Simulation summary

Crystal; Space group; System; experimental value; Theory; Result
rhombohedral aluminium carbide; -; +1.2% (11-20) biaxial strain; unstrained Al4C3 (R-3m): volume = 11.42 Å³/atom (diffraction); SevenNet-l3i5 (machine-learned potential); volume 11.9 Å³/atom
Sn2HfS6; P-3m1, #164; -; -; GW (G0W0 from PBE); theoretical smallest direct gap 2.349 eV